Computed values

Calculations on V₁₄N₁₅ (P6̄m2, No. 187) with r²SCAN yield a volume per atom of 8 Å³ per atom.
With r²SCAN, we obtain for Ba₄Sc₂Zr₂O₁₁ (P4/mmm, No. 123) a theoretical density of 5.71 g/cc, an energy relative to competing phases of 25 meV/atom and a cohesive energy (E_coh) of 6.60 eV atom⁻¹.
With r2SCAN+rVV10, we obtain for a (001)-oriented surface of Rb₂NaLiSrCa₃I₁₂ (C2, No. 5) an IP of 7.2 eV.
Calculations on W₄O₁₁ (P2/m, No. 10) with r²SCAN yield a bulk modulus B of 133 GPa.
Calculations on Y₂ZnSe₄ (Pnma, No. 62) with HSE yield a calculated energy band gap of 2.8 eV.
Calculations on CeBiHf₆Si₈O₃₂ (I4̄, No. 82) with r²SCAN yield a shear modulus of 97 GPa and an E-modulus of 253 GPa.
Calculations on Rb8Ce2GdTaS12 (C2) with HSE yield a calculated lowest direct bandgap of 2.06 eV.
Calculations on SrAl₂S₄ (strontium thioaluminate) (Cccm, No. 66) with HSE yield a calculated lowest direct bandgap of 5.02 eV.
Calculations on Ba₃BiO (Pm3̄m, No. 221) with r2SCAN+rVV10 yield a net magnetization of 0.0 μB/atom.
With r²SCAN, we obtain for FeCoNi₂ (P4/mmm, No. 123) a formation energy from the elements of -0.1 eV atom⁻¹.
With r²SCAN, we obtain for KY₂Th₆Al₁₄Te₂ (P6̄m2, No. 187) a net magnetization of 0.0 μB/atom.
Calculations on Gd₈RhTa₇O₃₂ (P1, No. 1) with r²SCAN (remark: the magnetic order is undecided) yield a net magnetization of 0.0 μB/atom.
Calculations on chalcopyrite CdSiSb₂ with r²SCAN yield a formation energy from the elements of 0.0 eV atom⁻¹.
Calculations on CrB-type vanadium monoboride (Cmcm, No. 63) with r²SCAN yield a room-temperature resistivity of 10 μΩ cm. Experimentally, it has a resistivity of 35 μΩ cm (approximate).
With BEEF-vdW, we obtain for ErPt₂ Laves phase (compare: mixture) a DFT formation energy E_form (BEEF-vdW) of -1.072 eV atom⁻¹, a formation energy uncertainty from the BEEF-vdW ensemble of 0.112 eV atom⁻¹, a spread in the energy relative to the mixture of competing phases of 96 meV/atom and a fraction of the ensemble in which it is lower in energy than the mixture of competing phases of 19 %. Experiment gives ErPt2 (Fd-3m) a formation enthalpy of -1.117 eV/atom (powder, direct synthesis calorimetry).
With HSE06, as a correction to r2SCAN+rVV10, we obtain for the (100) surface of Ba3SiO (Pnma) a HSE06 ionization potential of the most stable surface of 1.65 eV and an electron affinity (EA) from the HSE06 hybrid functional of 1.05 eV.
Calculations on PbTeO3 (P41) with r²SCAN yield a net magnetization of 0.0 μB/atom.
Calculations on K4(SO4)Te (Pmc21) (ion: Cu, by: interstitial, directions: 1) with HSE06 (on a learned potential's structures, which DFT didn't relax again where its forces were small, with any size correction from that potential's own relaxations, and in HSE06's lattice) (remark: here with no correction for the supercell's size) yield a copper interstitial migration energy along the most favorable pathway (HSE06) of 0.98 eV.
Calculations on InP₂O₂N₃ (P2₁/c, No. 14) with r²SCAN yield a volume per atom of 11 Å³ per atom.
With RPBE, we obtain for a (011̄2)-oriented surface of SrO (strontium oxide) (P3̄m1, No. 164) (remark: on (01−12), C next to Sr, H to O) a RPBE dissociative adsorption energy of CH₄ (adjacent fragments) of 0.21 eV.
Calculations on a (112̄0)-oriented surface of Cs₆Pt₅ (R3̄, No. 148) with r²SCAN yield a surface energy per unit area of 0.2 J m⁻².
Calculations on Li₅Rh₃In₈ (Pm3̄m, No. 221) with r²SCAN yield a volume per atom of 17 Å³ per atom.
Calculations on LiNiVO₄ (lithium nickel vanadate) (P2/c, No. 13) with r2SCAN+U yield a bulk modulus B of 137 GPa.
Calculations on Ca₂MgSn₂S₅ (R3̄m, No. 166) with DD-RSH-CAM with spin-orbit coupling yield a calculated energy band gap of 1.9 eV.
Calculations on Cs₃Pt₆Sn₂Ge₄ (Fmmm, No. 69) with r²SCAN yield a net magnetization of 0.0 μB/atom.
Calculations on the (001) surface of DyCo2Ga (Pmma) with r²SCAN yield a r²SCAN adsorption energy E_ads of molecularly adsorbed NH₃ of -0.98 eV.
Calculations on Gd₃ZnO (Pm3̄m, No. 221) with r2SCAN+rVV10 yield a volume per atom of 21 Å³ per atom.
Calculations on a neutral Se vacancy in LiBa3AlSb2Se2 (P2/m) with r²SCAN yield a total magnetic moment change ΔM upon vacancy formation of 0.96 Bohr magnetons.
With r²SCAN, we obtain for CuAl₂Sn₂As₅ (C2, No. 5) a formation energy from the elements of -0.3 eV atom⁻¹.
Calculations on PbCu₁₅Zn₈GaSn₇S₃₂ (P1, No. 1) (compare: mixture) with RPBE yield a RPBE band gap of 0.00 eV.
With r2SCAN+rVV10, we obtain for CsLi₃Ba₃Pt₃ (Cmcm, No. 63) a calculated energy band gap of 0.0 eV.
With GGA-PBEsol, we obtain for Li₂₄CuZn₇P₄ (P3m1, No. 156) a volume per atom of 14 Å³ per atom.